Calculated properties

| Compound | Space group | Case | experimental value | Functional | Remark | Result |
|---|---|---|---|---|---|---|
| BaMg2Si2O7 | C2/c | temperature: 300, mass of: Ba, mass: 24.3 | - | Boltzmann equation in the hybrid HSE06, with Ba's mass set to 24.3 | - | average phonon linewidth-to-frequency ratio at 300 K from the HSE06 Boltzmann transport equation with the mass of one element altered 3.33 %; off-diagonal share of the phonon thermal conductivity at 300 K in an HSE06 BTE calculation with the mass of one atomic species changed 39.81 %; relative contribution of four-phonon processes to the scattering of heat-carrying modes at 300 K, from the HSE06 Boltzmann transport equation with the atomic mass of one element modified 16.9 %; κL-weighted median phonon MFP at 300 K (HSE06 BTE, one element's atomic mass modified) 10.6 nm |
| aragonite (calcium carbonate) | - | - | - | derived from AMSET without the carriers' screening of phonons (r2SCAN's bands fitted to HSE06's, with spin-orbit coupling), and from the phonons' Boltzmann equation (r2SCAN) | - | ZT_max (n-type, T = 600 K, κph scaled from 300 K) 0.046 |
| SrCaPb | Pnma | - | - | optB86b-vdW | - | formation energy per atom -0.64 eV/atom |
| Cu2SiO3 | Cmc21 | - | - | DFT (r2SCAN) | - | formation energy per atom -1.62 eV/atom |
| Sc4Mg3Cu | P4/mmm | - | - | DFT (r2SCAN) | - | formation energy per atom -0.08 eV/atom |
| AuSb | Fm-3m | - | - | r2SCAN+rVV10 | - | V/N 22.8 Å^3/atom |
| Cu2PSe3 | Imm2 | - | - | DFT (r2SCAN) | - | shear elastic modulus 27 GPa; tensile modulus 71 GPa |
| Sr2GaSbO6 | I4/m | - | band gap = 3.83 eV (B-site ordered tetragonal double perovskite, powder, 300 K, diffuse reflectance) | DFT (r2SCAN) | - | theoretical electronic band gap 2.25 eV |
| CaTiF5 | C2/c | - | - | r2SCAN+U | the magnetic order is undecided | net spin moment 0.14 μB per atom |
| CoRu4Si | P4/mmm | - | - | DFT (r2SCAN) | - | max. atomic moment 1.99 Bohr magnetons; saturation magnetic polarisation Js 0.00 T; modulus of the electron spin polarization P(EF) 0.00 %; FM stabilisation energy against the most favourable competing order -21 meV per magnetic atom |
| LiSrIn4 | Cmcm | - | - | DFT (r2SCAN) | - | spin polarization of the current (negative for minority spin) 0.00 %; ωp,min over all directions 3.57 eV; highest Drude plasma frequency along any direction 5.37 eV; electron mean free path–resistivity product λρ_0 19.9 10⁻¹⁶ Ω m²; product of bulk resistivity and mean free path along the most favourable axis 15.0 10⁻¹⁶ Ω m²; resistivity times electron mean free path along the axis where the product is largest 29.1 10⁻¹⁶ Ω m² |
| ZnInAsTe | R3m | temperature: 600, carriers: holes, doping: 19 | - | r2SCAN's bands with HSE06+D3's correction to the gap (with spin-orbit coupling) | - | theoretical Eg^SOC 0.96 eV |